First-principles data

1. Mo4Se3Te5 in P3m1, indium-on-molybdenum substitution (site 1 of 4), 1-in-12 replacement: rev-vdW-DF2 unit cell dimension a 3.482 Å, unit cell dimension c 27.37 Å, avg. dopant–NN distance (6 neighbors) 2.880 Å, relative change in mean atomic volume 2.059 %
2. Al4NiTi in Amm2: PBEsol unit cell dimension a 3.820 Å, b-axis lattice constant 3.922 Å, unit cell dimension c 11.50 Å, density 4.134 g cm⁻³, mean NN distance 2.579 Å, minimum atomic pair distance r_min 2.494 Å
3. wurtzite AlP in P63mc: PBE unit cell dimension a 3.888 Å, unit cell dimension c 6.382 Å, density 2.304 g cm⁻³, mean NN distance 2.382 Å, minimum atomic pair distance r_min 2.382 Å; vs measured: AlP (sphalerite, F-43m): density 2.36 g/cm³ (X-ray density)
4. cubic SrTiO3 in Pm-3m: PBE unit cell dimension a 3.938 Å, density 4.988 g cm⁻³, mean NN distance 2.132 Å, mean separation ⟨d⟩ between titanium and its 6 closest neighbors 1.969 Å; vs measured: a = 3.905 Å (cubic perovskite, bulk), density 5.13 g/cm³ (synthetic)
5. MoSeTe in P-3m1: rev-vdW-DF2 unit cell dimension a 3.418 Å, unit cell dimension c 13.56 Å, density 7.321 g cm⁻³, mean NN distance 2.610 Å, average spacing between adjacent layers 6.781 Å
6. O2Ti in P6222: PBEsol unit cell dimension a 5.715 Å, unit cell dimension c 6.280 Å, density 2.240 g cm⁻³, mean NN distance 1.810 Å, minimum atomic pair distance r_min 1.810 Å; vs measured: O2Ti (rutile, P42/mnm): density 4.17 g/cm³ (given as specific gravity)
7. MoS8W3 in Pmm2, selenium-on-sulfur substitution (site 1 of 4), 1-in-16 replacement: PBE+D3(BJ) unit cell dimension a 3.160 Å, b-axis lattice constant 12.19 Å, unit cell dimension c 5.474 Å, avg. dopant–NN distance (3 neighbors) 2.521 Å, relative change in mean atomic volume 0.928 %
8. tetragonal YOF in P4/nmm: r2SCAN unit cell dimension a 3.834 Å, unit cell dimension c 5.449 Å, density 5.138 g cm⁻³, mean NN distance 2.317 Å, minimum atomic pair distance r_min 2.236 Å; vs measured: a = 3.91, c = 5.431 Å; YOF (phase not stated): density 5.18 g/cm³
9. Ca6GeO2Sn in Fm-3m: PBEsol unit cell dimension a 9.443 Å
10. Al7P3As2Sb2 in R3m: r2SCAN unit cell dimension a 4.048 Å, unit cell dimension c 69.72 Å
11. AsIn3Sb2 in Imm2, zinc-on-indium substitution (next to 2 As and 2 Sb), 6.67% Zn doping: PBEsol unit cell dimension a 4.464 Å, b-axis lattice constant 13.49 Å, unit cell dimension c 6.348 Å, avg. dopant–NN distance (4 neighbors) 2.569 Å, relative change in mean atomic volume -1.683 %
12. S3SeZr2 in P3m1, arsenic-on-sulfur substitution (site 1 of 3), 16.7% As doping: PBE+D3(BJ) unit cell dimension a 3.636 Å, unit cell dimension c 11.90 Å, avg. dopant–NN distance (3 neighbors) 2.750 Å, relative change in mean atomic volume -0.352 %
13. Sn3Si5 in Amm2: PBEsol unit cell dimension a 4.142 Å, b-axis lattice constant 8.200 Å, unit cell dimension c 11.75 Å
14. FeCo2Ni in P3m1: r2SCAN unit cell dimension a 2.485 Å, unit cell dimension c 8.178 Å
15. CGeSn2 in P63mc: PBEsol unit cell dimension a 3.898 Å, unit cell dimension c 13.25 Å, density 6.136 g cm⁻³, mean NN distance 2.315 Å, minimum atomic pair distance r_min 2.196 Å
16. AgBiO3 in R-3: PBEsol unit cell dimension a 5.703 Å, unit cell dimension c 15.35 Å, density 8.409 g cm⁻³, mean NN distance 2.172 Å, mean separation ⟨d⟩ between silver and its 6 closest neighbors 2.419 Å; vs measured: a = 5.641, c = 16.118 Å (neutron powder diffraction), density 8.18 g/cm³ (ilmenite-type, 296 K, from unit cell, neutron powder diffraction)